| Crystal | Space group | System | Theory | Remark | Cell volume per atom [Å^3/atom] | expt. |
|---|---|---|---|---|---|---|
| SnAgSb | No. 46 | - | HSE | - | 24 | - |
| SrBaB₂O₅ | No. 1 | - | MACE-MPA-0 (machine-learned potential) | - | 15 | - |
| Sc2InAl3N6 | Pm | - | r²SCAN+D3(BJ)-ATM | - | 10 | - |
| Pd₄Sr₄SbAs₃ | No. 44 | - | PET-OMAD-S (machine-learned potential) | - | 24 | - |
| K2ScSbTe3S | Pm | +2.4% uniaxial strain along [001] | r²SCAN | - | 32 | - |
| NiSnF6 | R-3 | at 10 GPa | r²SCAN+rVV10 | - | 11 | NiSnF6 (R-3) at ambient pressure: volume 13.18 Å³/atom (diffraction) |
| SrNiZnAl2 | I4mm | - | r²SCAN-L | - | 19 | - |
| BeSrSbH | No. 156 | +1.5% uniaxial strain along [0001] | HSE | - | 19 | - |
| PdY₃Mg₃Si₂ | No. 189 | - | GAM | - | 21 | - |
| Ga₂Zn₂AlBa | No. 164 | - | r²SCAN+SOC | - | 21 | - |
| Cd₄S₃Se | No. 8 | - | GGA-PBEsol | - | 26 | - |
| MoWO₆ | No. 160 | -1% uniaxial strain along [0001] | mBEEF | - | 14 | - |
| PtIr₄ | No. 87 | - | r²SCAN | - | 14 | - |
| Ru₂MnTa | No. 123 | - | MACE-MPA-0 (machine-learned potential) | - | 15 | - |
| TiZrSe₄ | No. 10 | -3% uniaxial strain along [010] | optB88-vdW | - | 24 | unstrained TiZrSe4 (P2/m): volume 23.13 Å³/atom (diffraction) |
| smithsonite (ZnCO3) | R-3c | - | r²SCAN | - | 9 | volume 9.39 Å³/atom (diffraction) |
| La4In4SeS | C2/m | - | r²SCAN+rVV10 | - | 28 | - |
| hafnium titanate (HfTiO₄) | No. 31 | - | GGA-PBEsol | - | 13 | - |
| TiTa2Nb3N6 | P3m1 | - | optPBE-vdW | - | 11 | - |
| cesium hexachloroniobate(V) (CsNbCl₆) | No. 148 | at 2 GPa | GGA-PBEsol | doubtful: two programs disagree under PBEsol | 25 | - |
| CuGaSeTe | I212121 | - | PET-MAD-S 1.6 (machine-learned potential) | - | 25 | - |
| ZrHfN₂ | No. 164 | - | r²SCAN | - | 12 | - |
| Cu₄Pd₃Zn | No. 229 | - | GGA-PBEsol | - | 13 | - |
| Al5As2Sb3 | R-3m | - | LAK | - | 22 | - |